Simulation summary

| crystal | space group | method | remark | result | experimental value |
|---|---|---|---|---|---|
| SnMn | P6/mmm, hexagonal | r²SCAN | - | real relative permittivity (n² − k²) at 633 nm -0.87; imaginary part of the dielectric constant at a wavelength of 633 nm 21 | - |
| IrAlPdO₆ | P3̄1c, trigonal | r²SCAN | - | magnetization M 0.22 μ_B/atom | - |
| Sc₃CS₂ | C2/m, monoclinic | r²SCAN | - | density of states at the Fermi energy 0.31 per eV per atom | - |
| C₁₄H₂₀CuN₄O₁₂Zn | P1̄, triclinic | r²SCAN+rVV10 | - | Zn 3d orbital occupancy per atom 10; centroid of the occupied Zn 3d PDOS (E_VBM = 0) -5.40 eV; C 2p orbital occupancy per atom 2.2; centroid of the occupied C 2p PDOS (E_VBM = 0) -6.33 eV; O 2p orbital occupancy per atom 4.7; centroid of the occupied O 2p PDOS (E_VBM = 0) -4.91 eV | - |
| Ga₄Ni₄Ca | P4₂/nmc, tetragonal | r²SCAN | - | volume-normalized absorption cross section of a small nanosphere in water (400–700 nm) 20 μm²/μm³; volume-normalized absorption cross section of a small nanosphere in water (700–1350 nm) 6.0 μm²/μm³ | - |
| Ni₆Mg₃Si₂ | Im3̄m, cubic | r²SCAN | - | density of states at the Fermi energy 0.46 per eV per atom | - |
| V₂P₃O₁₂ | P1̄, triclinic | r²SCAN+U | - | effective electron mass at 10° to the [11̄0] direction 5.8 m_0; effective electron mass at 6° to the [111] direction 9.6 m_0; effective electron mass at 20° to the [101̄] direction 17 m_0 | - |
| Co₃Fe | Pm3̄m, cubic | r²SCAN | - | volume-normalized absorption cross section of a small nanosphere in water (400–700 nm) 16 μm²/μm³; volume-normalized absorption cross section of a small nanosphere in water (700–1350 nm) 4.2 μm²/μm³ | - |
| Fe₄GdB | P6/mmm, hexagonal | r²SCAN | - | density of states at the Fermi energy 0.39 per eV per atom | - |
| Ga₂Mg₃Sr | C2/m, monoclinic | r²SCAN | - | reflectance (λ = 450 nm) 60 %; reflectance (λ = 550 nm) 59 %; reflectance (λ = 633 nm) 60 %; reflectance (λ = 650 nm) 60 % | - |
| InTi₈Sb₂ | C2/m, monoclinic | r²SCAN | - | B_0 103 GPa | - |
| TlNaIBr | R3m, rhombohedral | r²SCAN+rVV10 shifted to the HSE06 gap | - | photon energy hν at the 1 per micron onset of direct absorption 3.97 eV; calculated blueshift of the absorption onset from the bandgap 0.59 eV; photon energy hν at the 10 per micron onset of direct absorption 4.09 eV; direct absorption coefficient at 589 nm 0.00 per μm; maximum theoretical PV efficiency for a 0.5-micrometer-thick absorber (direct absorption only) 0.1 % | - |
| Ca2NiPt3As4 | P-4m2 | r²SCAN | - | volume 18.6 Å^3/atom | - |
| SrLaCuRuO6 | Pc | r²SCAN | elastically unstable | volumetric mass density 6.59 g/cm^3 | - |
| UCs₂B₂O₇ | C2/c, monoclinic | r²SCAN | - | E_f -2.79 eV atom⁻¹ | - |
| C₁₀H₄I₂O₃ | P1̄, triclinic | r²SCAN+rVV10 | - | volume 13.2 Å^3/atom | volume = 13.62 Å³/atom (100 K, diffraction) |